Calculated properties

With SevenNet-l3i5 (machine-learned potential), we obtain for the (100) WMoN surface (No. 119) (6.3 Å thick layer) a surface energy of 1.92 J/m2.
In the lab, NiO (Fm-3m) shows a volume of 9.12 Å³/atom (diffraction). Calculations on rocksalt NiO with DFT (PBE) (remark: not the ground state; doubtful) yield a volume of 9.4 Å³/atom.
Calculations on In2GaAlAs4 (No. 8) with DFT (PBE) yield a volume of 26.4 Å³/atom.
Calculations on the (010) GeSiO4 surface (No. 65) (9.2 Å thick layer) with DFT (PBEsol) yield a surface energy of 1.22 J/m2.
With DFT (PBEsol), we obtain for W substituting for Hf in HfCoSi (F-43m) (1 in 8) a net spin moment of the cell of 0.040 μB and a largest spin moment on one atom of 0.003 μB.
Calculations on a sheet of Hf3ZrS5Se3 (No. 6) (2-layer stack) with rev-vdW-DF2 (remark: doubtful) yield an electron affinity of 5.39 eV.
Calculations on a neutral Cu interstitial in rhombohedral LaOF (R-3m) (24-atom cell) with DFT (r2SCAN) yield a net spin moment of the cell of 1 μB and a largest spin moment on one atom of 0.219 μB.
Calculations on the (110) C surface (No. 227) (3.8-Å-thick slab passivated with hydrogen) with DFT (PBE) yield a surface energy relative to the bulk and H2 molecules of -0.811 J/m².
With DFT (PBE), we obtain for GaAlAsP (I212121) a volume of 22.3 Å³/atom.
Calculations on silver replacing copper in L10 AuCu (25% Ag substitution) with DFT (PBEsol) yield a density of states within about 0.4 eV of the Fermi level of 0.281 states/eV per atom.
With DFT (r2SCAN), we obtain for selenium replacing nitrogen (site 6 of 6) in In2GaAl3N6 (No. 156) (16.7% Se substitution) (remark: doubtful) a net spin moment of the cell of 0.120 μB and a largest spin moment on one atom of 0.078 μB.
Calculations on the (100) surface of SrCu2Ge2 (I4/mmm) (8.4 Å film) with DFT (PBEsol) yield a calculated band gap of 0.00 eV.